{"formula": "Ag₂PbCdO₄", "sg": "C2/m", "xc": "r²SCAN", "ΔHf [eV per atom]": -0.78}
{"formula": "ordered Ba₀.₅Sr₀.₅La₂Re₄O₁₂", "sg": "Pm", "xc": "HSE", "ΔHf [eV per atom]": -2.17}
{"formula": "Ni₂Pd₃", "sg": "P-3m1", "case": "(0001)-oriented surface", "xc": "r²SCAN", "surface energy σ [J/m²]": 1.22}
{"formula": "MgCoNi", "sg": "Imma", "case": "(110)-oriented surface", "xc": "r²SCAN", "WF [eV]": 4.06}
{"formula": "SrScO₂", "sg": "P4/mmm", "xc": "r²SCAN+rVV10", "net spin moment [μB per atom]": 0.00}
{"formula": "Tc2O3", "sg": "R-3c", "xc": "r²SCAN", "atomic volume [Å³ per atom]": 10.2}
{"formula": "Li2AlNF2", "sg": "P4/nmm", "xc": "r²SCAN", "atomic volume [Å³ per atom]": 8.1}
{"formula": "magnesium metagermanate ilmenite", "xc": "r²SCAN", "theoretical bandgap [eV]": 4.86, "measured": "MgGeO3 (Pbca): optical gap 5.68 eV (polycrystal, 295 K, diffuse reflectance)"}
{"formula": "Cs₂Se₂O₇", "sg": "C2/c", "xc": "r²SCAN", "atomic volume [Å³ per atom]": 20.6}
{"formula": "AuRuF7", "sg": "P21/c", "xc": "r²SCAN+rVV10", "theoretical density [g/cm³]": 5.57, "energy above the convex hull of competing phases [meV per atom]": 16, "cohesive energy per atom [eV per atom]": 3.49}
{"formula": "BaPdAs₂", "sg": "Cmcm", "xc": "r²SCAN", "theoretical bandgap [eV]": 0.00}
{"formula": "La(ClO2)(SO4)", "sg": "C2/m", "case": "no spin", "xc": "r²SCAN+rVV10", "ΔHf [eV per atom]": -1.78}
{"formula": "LiMnN", "sg": "Pmn21", "xc": "DFT-LDA", "bulk modulus B [GPa]": 128}
{"formula": "Ba₃Mo₂As₄", "sg": "Pm", "xc": "r²SCAN", "theoretical density [g/cm³]": 5.64, "energy above the convex hull of competing phases [meV per atom]": 56, "cohesive energy per atom [eV per atom]": 4.13, "N(EF) [per eV per atom]": 0.36}
{"formula": "AgNbO4", "sg": "P-1", "xc": "r²SCAN", "atomic volume [Å³ per atom]": 14.7}
{"formula": "Ga₂Sn₂O₇(N₂O)", "sg": "P2₁", "xc": "r²SCAN+rVV10", "theoretical density [g/cm³]": 5.30, "energy above the convex hull of competing phases [meV per atom]": 89, "cohesive energy per atom [eV per atom]": 4.79}
{"formula": "Ru₂CuSn", "sg": "Ama2", "xc": "r²SCAN", "net spin moment [μB per atom]": 0.00}
{"formula": "Zn2In2S5", "sg": "R3m", "xc": "HSE06, on optB86b-vdW's cells", "HSE06 bandgap shift for an in-plane strain of +1% [meV]": 60}
{"formula": "Zr₆O₆N₂Se₂S", "sg": "P-3m1", "xc": "r²SCAN+rVV10", "atomic volume [Å³ per atom]": 14.4}
{"formula": "MnTiGeO₆", "sg": "Pmn2₁", "xc": "r²SCAN+U", "bulk modulus B [GPa]": 242}
{"formula": "In2MoO5", "sg": "C2/c", "xc": "r²SCAN+U", "net spin moment [μB per atom]": 0.00}
{"formula": "BiPt₂O₄", "sg": "I4₁/a", "xc": "r²SCAN", "bulk modulus B [GPa]": 166}
{"formula": "Mo₄Te₃", "sg": "C2/m", "xc": "r²SCAN+rVV10", "atomic volume [Å³ per atom]": 21.8}
{"formula": "GdRuO4", "sg": "Pc", "xc": "HSE", "theoretical Eg (direct) [eV]": 2.27, "theoretical E_gap with SO coupling [eV]": 2.14}
{"formula": "Mn₃Ga", "sg": "I4/mmm", "xc": "r²SCAN", "atomic volume [Å³ per atom]": 14.4}
{"formula": "SrCd₂O₃", "sg": "P-3m1", "xc": "r²SCAN", "atomic volume [Å³ per atom]": 14.2}
{"formula": "bismuth scandium oxide", "sg": "P2₁/c", "case": "spin polarisation off", "xc": "r²SCAN+U+rVV10", "ΔHf [eV per atom]": -2.64}
{"formula": "FeInIrS5", "sg": "P-1", "xc": "r²SCAN+rVV10", "net spin moment [μB per atom]": 0.00}
{"formula": "BaSr₂MoSe₆", "sg": "P2", "xc": "r²SCAN", "ΔHf [eV per atom]": -1.60}
{"formula": "Ca3Co3Fe2O12", "sg": "Ia-3d", "xc": "r²SCAN+U", "largest atom-resolved magnetic moment [Bohr magnetons]": 3.83, "magnetisation μ0M [T]": 0.25}
{"formula": "β-lithium metagallate", "xc": "G0W0 with the Bethe-Salpeter equation (from r²SCAN)", "theoretical optical band gap (G0W0-BSE) [eV]": 5.76, "lowest zero-momentum exciton energy EX (G0W0/BSE) [eV]": 5.76, "theoretical exciton binding energy included in the optical gap [eV]": 0.50, "measured": "band gap 5.6 eV (orthorhombic)"}
{"formula": "ScZrNi₂", "sg": "Fm-3m", "xc": "GGA-PBEsol", "atomic volume [Å³ per atom]": 15.6}